Within PBEsol, TiSnO4 (I-4m2) (1 + 1 superlattice) (remark: doubtful: two programs disagree under PBEsol) is found to have a direction-averaged lattice contribution to the thermal conductivity at 300 K of 8.462 W/mK, an in-plane (⊥ c) lattice thermal conductivity at 300 K of 10.36 W/mK, a lattice thermal conductivity parallel to c (300 K) of 4.673 W/mK and an average κL at 300 K (isotopically pure) of 8.514 W/mK.
Zr2SiGeO8 (I-4m2) was studied in PET-OMAD-S (machine-learned potential), where its direction-averaged lattice contribution to the thermal conductivity at 300 K equals 12.61 W/mK, its in-plane (⊥ c) lattice thermal conductivity at 300 K equals 11.69 W/mK, its lattice thermal conductivity parallel to c (300 K) equals 14.45 W/mK and its average κL at 300 K (isotopically pure) equals 12.80 W/mK.
cubic trihafnium tetranitride (I-43d) was studied in PET-MAD-S 1.6 (machine-learned potential), where its direction-averaged lattice contribution to the thermal conductivity at 300 K equals 4.258 W/mK and its average κL at 300 K (isotopically pure) equals 4.267 W/mK.
Within PET-OMAD-S+D3(BJ) (machine-learned potential), Ga2AlNP2 (I-4m2) (+1.5% uniaxial deformation along [001]) is found to have a direction-averaged lattice contribution to the thermal conductivity at 300 K of 27.00 W/mK, an in-plane (⊥ c) lattice thermal conductivity at 300 K of 29.85 W/mK and an average κL at 300 K (isotopically pure) of 27.54 W/mK.
wurtzite BeO (P63mc) was studied in PET-OMAD-S (machine-learned potential), where its direction-averaged lattice contribution to the thermal conductivity at 300 K equals 336.3 W/mK, its in-plane (⊥ c) lattice thermal conductivity at 300 K equals 334.3 W/mK, its lattice thermal conductivity parallel to c (300 K) equals 340.2 W/mK and its average κL at 300 K (isotopically pure) equals 343.0 W/mK. Experiment gives it a thermal conductivity of 370 W/(m K) (300 K), a thermal conductivity of 370 W/(m K) (bromellite, in the basal plane) and a thermal conductivity of 250 W/(m K) (wurtzite, ceramic).
the rhenium aluminum silicide ReAlSi (P4/nmm) was studied in PET-OMAD-S (machine-learned potential), where its direction-averaged lattice contribution to the thermal conductivity at 300 K equals 18.15 W/mK, its in-plane (⊥ c) lattice thermal conductivity at 300 K equals 20.42 W/mK, its lattice thermal conductivity parallel to c (300 K) equals 13.60 W/mK and its average κL at 300 K (isotopically pure) equals 18.32 W/mK.
Within PET-OMat-S+D3(BJ) (machine-learned potential), barium sulphite (BaSO3) (P21/m) is found to have a direction-averaged lattice contribution to the thermal conductivity at 300 K of 2.265 W/mK and an average κL at 300 K (isotopically pure) of 2.284 W/mK.
HfS2 (Fd-3m) was studied in PET-MAD-S 1.6+D3(BJ) (machine-learned potential), where its direction-averaged lattice contribution to the thermal conductivity at 300 K equals 5.573 W/mK and its average κL at 300 K (isotopically pure) equals 5.611 W/mK.
zinc-blende Si0.5Ge0.5 was studied in PET-OMAD-S (machine-learned potential), where its direction-averaged lattice contribution to the thermal conductivity at 300 K equals 112.3 W/mK and its average κL at 300 K (isotopically pure) equals 155.0 W/mK.
the yttrium lanthanum oxide YLaO3 (R32) was studied in PET-OMat-S (machine-learned potential), where its direction-averaged lattice contribution to the thermal conductivity at 300 K equals 4.756 W/mK, its in-plane (⊥ c) lattice thermal conductivity at 300 K equals 5.138 W/mK, its lattice thermal conductivity parallel to c (300 K) equals 3.990 W/mK and its average κL at 300 K (isotopically pure) equals 4.756 W/mK.
Within r²SCAN, LiNbRhIn intermetallic (F-43m) is found to have a direction-averaged lattice contribution to the thermal conductivity at 300 K of 12.34 W/mK and an average κL at 300 K (isotopically pure) of 12.41 W/mK.
Within PET-OMat-S (machine-learned potential), the lanthanum oxide LaO2 (C2/m) is found to have a direction-averaged lattice contribution to the thermal conductivity at 300 K of 6.439 W/mK and an average κL at 300 K (isotopically pure) of 6.441 W/mK.
Within PET-OMAD-S (machine-learned potential), ε-diindium trisulfide is found to have a direction-averaged lattice contribution to the thermal conductivity at 300 K of 3.529 W/mK, an in-plane (⊥ c) lattice thermal conductivity at 300 K of 3.158 W/mK, a lattice thermal conductivity parallel to c (300 K) of 4.270 W/mK and an average κL at 300 K (isotopically pure) of 3.534 W/mK.
the lithium strontium antimonide LiSrSb (P4/nmm) was studied in r²SCAN, where its direction-averaged lattice contribution to the thermal conductivity at 300 K equals 6.095 W/mK, its in-plane (⊥ c) lattice thermal conductivity at 300 K equals 6.847 W/mK, its lattice thermal conductivity parallel to c (300 K) equals 4.591 W/mK and its average κL at 300 K (isotopically pure) equals 6.283 W/mK.
Within PET-OMat-S (machine-learned potential), ordered In0.75Ga0.25As (R3m) is found to have a direction-averaged lattice contribution to the thermal conductivity at 300 K of 12.90 W/mK, an in-plane (⊥ c) lattice thermal conductivity at 300 K of 13.34 W/mK and an average κL at 300 K (isotopically pure) of 12.94 W/mK. Experimentally, In0.75Ga0.25As (alloy, F-43m) has a thermal conductivity of 0.08 W/(cm K) (polycrystal, 300 K).
the magnesium zinc nitride Mg2ZnN2 (I4/mmm) (pressurized to 8 GPa) was studied in PET-OMat-S (machine-learned potential), where its direction-averaged lattice contribution to the thermal conductivity at 300 K equals 14.14 W/mK, its in-plane (⊥ c) lattice thermal conductivity at 300 K equals 14.48 W/mK, its lattice thermal conductivity parallel to c (300 K) equals 13.46 W/mK and its average κL at 300 K (isotopically pure) equals 14.88 W/mK.
B5N3PAs (Imm2) (pressurized to 4 GPa) was studied in PET-OMat-S (machine-learned potential), where its direction-averaged lattice contribution to the thermal conductivity at 300 K equals 72.22 W/mK and its average κL at 300 K (isotopically pure) equals 75.78 W/mK.
Within r²SCAN, PbGe6Si (P3m1) (remark: doubtful; metallic, and in good metals electrons carry most of the heat; the lattice part leaves out scattering by electrons, so may be too high) is found to have a direction-averaged lattice contribution to the thermal conductivity at 300 K of 14.11 W/mK, an in-plane (⊥ c) lattice thermal conductivity at 300 K of 17.88 W/mK, a lattice thermal conductivity parallel to c (300 K) of 6.593 W/mK and an average κL at 300 K (isotopically pure) of 15.54 W/mK.
Within PET-MAD-S 1.6+D3(BJ) (machine-learned potential), the magnesium indium aluminum oxide MgInAlO4 (R3m) (+1% uniaxial deformation along [0001]) is found to have a direction-averaged lattice contribution to the thermal conductivity at 300 K of 24.62 W/mK, an in-plane (⊥ c) lattice thermal conductivity at 300 K of 30.45 W/mK, a lattice thermal conductivity parallel to c (300 K) of 12.96 W/mK and an average κL at 300 K (isotopically pure) of 24.82 W/mK.
B1 burnt lime was studied in PBEsol, where its direction-averaged lattice contribution to the thermal conductivity at 300 K equals 25.86 W/mK and its average κL at 300 K (isotopically pure) equals 26.92 W/mK. Experiment gives it a thermal conductivity of 14 W/(m K) (ceramic, pore-free).
Within r²SCAN, the lithium magnesium indium oxide LiMgInO3 (Imm2) is found to have a direction-averaged lattice contribution to the thermal conductivity at 300 K of 7.848 W/mK and an average κL at 300 K (isotopically pure) of 7.868 W/mK.
wurtzite cadmium monoxide (P63mc) was studied in r²SCAN (remark: doubtful), where its direction-averaged lattice contribution to the thermal conductivity at 300 K equals 15.00 W/mK, its in-plane (⊥ c) lattice thermal conductivity at 300 K equals 12.60 W/mK, its lattice thermal conductivity parallel to c (300 K) equals 19.79 W/mK and its average κL at 300 K (isotopically pure) equals 15.51 W/mK.
the lithium copper arsenide Li2CuAs (F-43m) was studied in PBEsol (remark: doubtful: two programs disagree under PBEsol), where its direction-averaged lattice contribution to the thermal conductivity at 300 K equals 3.013 W/mK and its average κL at 300 K (isotopically pure) equals 3.041 W/mK.
Within PET-OMAD-S (machine-learned potential), tetragonal zircon BiVO4 (I41/amd) is found to have a direction-averaged lattice contribution to the thermal conductivity at 300 K of 2.186 W/mK, an in-plane (⊥ c) lattice thermal conductivity at 300 K of 1.650 W/mK, a lattice thermal conductivity parallel to c (300 K) of 3.258 W/mK and an average κL at 300 K (isotopically pure) of 2.187 W/mK. Experiment gives BiVO4 (C2/c) a thermal conductivity of 1.74 W/(m K) (polycrystal, 96% dense, 295 K, laser flash diffusivity with DSC heat capacity).